Calculated properties

compound, symmetry, system, theory, remark, result, experiment
ZrMo3Si8, C222, -, SevenNet-l3i5 (machine-learned potential), -, energy of formation -0.48 eV/atom, -
LuGa2AlO6, "R3, No. 146", -, MACE-MPA-0 (machine-learned potential), -, shear modulus (Hill average) 79.69 GPa; Young's modulus (Hill average) 207.9 GPa; elastic constant C11 322.8 GPa; elastic constant C12 153.8 GPa; elastic constant C13 99.42 GPa; elastic constant C33 266.5 GPa, -
GeTe2O6, "P21/c, No. 14", -, PBE, -, volume 15.8 Å³/atom, "volume 14.81 Å³/atom (293 K, diffraction)"
NiMgZn2, "P4/mmm, No. 123", same cell size and shape as NiHgZn2, LDA, doubtful, mean Fermi velocity 5.707 10⁵ m/s, -
In3GaSbBi3, "Pmm2, No. 25", "uniaxial [100] strain of +1%, laterally clamped", PBEsol, -, mean distance to the nearest neighbour 3.059 Å; shortest distance from Bi to its first shell of neighbours 3.059 Å; longest distance from Bi to its first shell of neighbours 3.139 Å, -
Ga2AlPAs2, P3m1, +2.4% uniaxial strain along [0001], GW (G0W0 from LDA), -, calculated band gap 1.00 eV, -
zinc blende GaN, -, +1.5% uniaxial deformation along [111], PET-MAD-S 1.6 (machine-learned potential), -, "energy relative to the unstrained cell 2.952 meV/atom; uniaxial stress, positive in tension 5.521 GPa", -
α-BiFeO3, -, +1% uniaxial deformation along [0001], PBE+U, -, largest spin moment on one atom 4.127 μB, "unstrained BiFeO3 (perovskite, R3c): ordered moment 3.7 μB (for Fe, neutron diffraction)"
FeAu7, "I4/mmm, No. 139", -, EAM (force field), -, volume 16.2 Å³/atom, -
ordered ZnS0.6Se0.4, "Cm, No. 8", +1% uniaxial deformation along [001], r²SCAN, -, mean electron mass 0.17 m_e, -
CdGeP2, "R3m, No. 160", -1.5% (0001) biaxial strain, PET-OMat-S (machine-learned potential), -, volume 23.4 Å³/atom, unstrained CdGeP2 (I-42d): volume 22.15 Å³/atom (diffraction)
La4MgOS6, "P63mc, No. 186", -, PBE, -, hole mass (harmonic mean over directions) 0.863 m_e, -
Mg6ZnS7, "R-3m, No. 166", -, MACE-MPA-0 (machine-learned potential), -, bulk modulus 72 GPa, -
Sn2PtS5Se, "P3m1, No. 156", -0.5% uniaxial deformation along [0001], PBE+D3(BJ), -, "energy relative to the unstrained cell 0.104 meV/atom; uniaxial stress, positive in tension -0.139 GPa", -
YTaO4, P-4m2, -, PBE, -, calculated smallest direct gap 2.875 eV, "YTaO4 (C2/c): optical gap 5.0 eV (single crystal, absorption edge from Tauc plots of polarized transmittance)"
ScBiAl2O6, "R3, No. 146", -, r²SCAN, -, volume 10.4 Å³/atom, -